* fluorite-type PtGa2 (Fm-3m): DFT (r2SCAN) elastic constant C44 29.87 GPa
* Sr2HfTaO6 (P4/mmm): MACE-MPA-0 (machine-learned potential) elastic constant C44 60.07 GPa, Poisson's ratio (Hill average) 0.294, longitudinal speed of sound in a polycrystal 5.941 km/s, transverse speed of sound in a polycrystal 3.211 km/s, elastic Debye temperature 445.0 K
* niobium phosphide (I41md): DFT (PBE) elastic constant C44 93.61 GPa, Poisson's ratio (Hill average) 0.272, longitudinal speed of sound in a polycrystal 7.122 km/s, transverse speed of sound in a polycrystal 3.987 km/s, elastic Debye temperature 523.5 K [observed: C44 109 GPa (tetragonal non-centrosymmetric, single crystal, 77 K, ultrasound pulse-echo)]
* CeCo2SnGe (I4mm): PET-OMat-S (machine-learned potential) elastic constant C44 54.16 GPa
* NbTaC2 (P4/mmm): MACE-MPA-0 (machine-learned potential) elastic constant C44 165.3 GPa, Poisson's ratio (Hill average) 0.268, longitudinal speed of sound in a polycrystal 7.577 km/s, transverse speed of sound in a polycrystal 4.268 km/s, elastic Debye temperature 629.8 K
* Zr3Sn3N8 (R-3m): PET-OMat-S (machine-learned potential) elastic constant C44 75.55 GPa, Poisson's ratio (Hill average) 0.291, longitudinal speed of sound in a polycrystal 6.657 km/s, transverse speed of sound in a polycrystal 3.612 km/s, elastic Debye temperature 500.3 K
* Ga3PAsSb (P3m1): DFT (PBEsol) (remark: doubtful) elastic constant C44 34.12 GPa, Poisson's ratio (Hill average) 0.263, Vickers hardness (empirical estimate) 5.548 GPa, longitudinal speed of sound in a polycrystal 4.729 km/s, transverse speed of sound in a polycrystal 2.683 km/s, elastic Debye temperature 309.3 K
* KNa4AuSb2 (R-3m): SevenNet-0+D3(BJ) (machine-learned potential) elastic constant C44 3.76 GPa, Poisson's ratio (Hill average) 0.381, longitudinal speed of sound in a polycrystal 2.658 km/s, transverse speed of sound in a polycrystal 1.165 km/s, elastic Debye temperature 129.7 K
* HfZrVN3 (P3m1): PET-MAD-S 1.6 (machine-learned potential) elastic constant C44 179.1 GPa, Poisson's ratio (Hill average) 0.252, longitudinal speed of sound in a polycrystal 6.707 km/s, transverse speed of sound in a polycrystal 3.863 km/s, elastic Debye temperature 577.1 K
* VFeBi (F-43m): AM05 elastic constant C44 12.38 GPa, Poisson's ratio (Hill average) 0.410, longitudinal speed of sound in a polycrystal 4.335 km/s, transverse speed of sound in a polycrystal 1.689 km/s, elastic Debye temperature 223.2 K
* SrTi2Si2 (P-3m1): PET-OMat-S (machine-learned potential) elastic constant C44 28.70 GPa
* K2Ag2SeTe (P4mm): PET-OMat-S (machine-learned potential) elastic constant C44 11.80 GPa
* Fe2CoZn (P4/mmm): PET-OMat-S (machine-learned potential) elastic constant C44 103.0 GPa, Poisson's ratio (Hill average) 0.314
* TaSi7C8 (P3m1): PET-OMat-S (machine-learned potential) elastic constant C44 80.70 GPa
* Sb7As (R3m): MACE-MPA-0 (machine-learned potential) elastic constant C44 12.72 GPa, Poisson's ratio (Hill average) 0.328, longitudinal speed of sound in a polycrystal 2.983 km/s, transverse speed of sound in a polycrystal 1.509 km/s, elastic Debye temperature 159.9 K
* face-centered cubic gold: rVV10 elastic constant C44 23.65 GPa, Poisson's ratio (Hill average) 0.440, longitudinal speed of sound in a polycrystal 2.953 km/s, transverse speed of sound in a polycrystal 0.964 km/s, elastic Debye temperature 123.1 K [observed: C44 42 GPa (fcc), Poisson's ratio 0.42 (fcc, as drawn), longitudinal speed of sound 3.316 km/s, transverse speed of sound 1.2 km/s (polycrystal, 295 K), Debye temperature 165 K (fcc, 0 K, calorimetric)]
* Ga2ScAlN4 (R3m): PET-OMat-S (machine-learned potential) elastic constant C44 112.4 GPa, Poisson's ratio (Hill average) 0.247, longitudinal speed of sound in a polycrystal 8.268 km/s, transverse speed of sound in a polycrystal 4.789 km/s, elastic Debye temperature 737.5 K
* wurtzite cadmium selenide (P63mc): PET-OMAD-S+D3(BJ) (machine-learned potential) elastic constant C44 11.45 GPa, Poisson's ratio (Hill average) 0.392, longitudinal speed of sound in a polycrystal 3.550 km/s, transverse speed of sound in a polycrystal 1.497 km/s, elastic Debye temperature 167.4 K [observed: C44 13.17 GPa (hexagonal, single crystal, constant electric field), Poisson's ratio 0.37, longitudinal speed of sound 3.86 km/s (300 K), transverse speed of sound 1540 m/s (hexagonal, class 6mm, piezoelectrically stiffened shear mode v4D), Debye temperature 182 K]
* PbGeSi14 (P-4m2): PET-OMat-S (machine-learned potential) elastic constant C44 63.25 GPa, Poisson's ratio (Hill average) 0.228, longitudinal speed of sound in a polycrystal 6.732 km/s, transverse speed of sound in a polycrystal 3.996 km/s, elastic Debye temperature 473.1 K
* Pb2CGe (P-4m2): MACE-MPA-0 (machine-learned potential) elastic constant C44 23.15 GPa, Poisson's ratio (Hill average) 0.357, longitudinal speed of sound in a polycrystal 3.057 km/s, transverse speed of sound in a polycrystal 1.442 km/s, elastic Debye temperature 165.3 K
* AuPd (P4/mmm), on the lattice of AuCu: EAM (force field) elastic constant C44 106.6 GPa, Poisson's ratio (Hill average) 0.402, longitudinal speed of sound in a polycrystal 4.573 km/s, transverse speed of sound in a polycrystal 1.854 km/s, elastic Debye temperature 256.8 K
* HgZnSeTe (R3m): DFT-LDA (remark: doubtful) elastic constant C44 17.23 GPa, Poisson's ratio (Hill average) 0.344, longitudinal speed of sound in a polycrystal 3.409 km/s, transverse speed of sound in a polycrystal 1.664 km/s, elastic Debye temperature 184.1 K
* In3PAs2 (I-4m2): DFT (PBE) (remark: doubtful) elastic constant C44 32.91 GPa, Poisson's ratio (Hill average) 0.294, Vickers hardness (empirical estimate) 3.739 GPa, longitudinal speed of sound in a polycrystal 4.079 km/s, transverse speed of sound in a polycrystal 2.205 km/s, elastic Debye temperature 239.8 K
* InGa3Sb3As (P3m1): DFT (PBEsol) elastic constant C44 22.35 GPa, Poisson's ratio (Hill average) 0.275, Vickers hardness (empirical estimate) 4.039 GPa, longitudinal speed of sound in a polycrystal 3.940 km/s, transverse speed of sound in a polycrystal 2.195 km/s, elastic Debye temperature 238.0 K
* Mn2ZrGeO6 (R3): rigid-ion Morse (force field) elastic constant C44 105.4 GPa, Poisson's ratio (Hill average) 0.286, longitudinal speed of sound in a polycrystal 7.669 km/s, transverse speed of sound in a polycrystal 4.197 km/s, elastic Debye temperature 623.2 K
* ScIn2AlO6 (R3): MACE-MPA-0 (machine-learned potential) elastic constant C44 73.31 GPa, Poisson's ratio (Hill average) 0.298, longitudinal speed of sound in a polycrystal 6.934 km/s, transverse speed of sound in a polycrystal 3.722 km/s, elastic Debye temperature 545.5 K
* LuSbO3 (R-3): MACE-MPA-0 (machine-learned potential) elastic constant C44 33.27 GPa, Poisson's ratio (Hill average) 0.211, longitudinal speed of sound in a polycrystal 3.711 km/s, transverse speed of sound in a polycrystal 2.245 km/s, elastic Debye temperature 291.1 K
* HfZrCo6B (P4mm): SevenNet-0 (machine-learned potential) (remark: doubtful: it relaxed to a cell whose proportions differ from the given one's by over 8%) elastic constant C44 52.43 GPa
* AlVC2 (P3m1): PET-OMAD-S (machine-learned potential) elastic constant C44 83.23 GPa
* PtSn (Pm-3m), at the lattice parameters of CoSn: DFT (r2SCAN) elastic constant C44 66.56 GPa, Poisson's ratio (Hill average) 0.466
* InGa4P3As2 (R3m): PET-OMAD-S (machine-learned potential) elastic constant C44 31.60 GPa
* NaPdGa6 (P4/mmm): MACE-MPA-0 (machine-learned potential) elastic constant C44 17.19 GPa, Poisson's ratio (Hill average) 0.355, longitudinal speed of sound in a polycrystal 3.525 km/s, transverse speed of sound in a polycrystal 1.671 km/s, elastic Debye temperature 206.5 K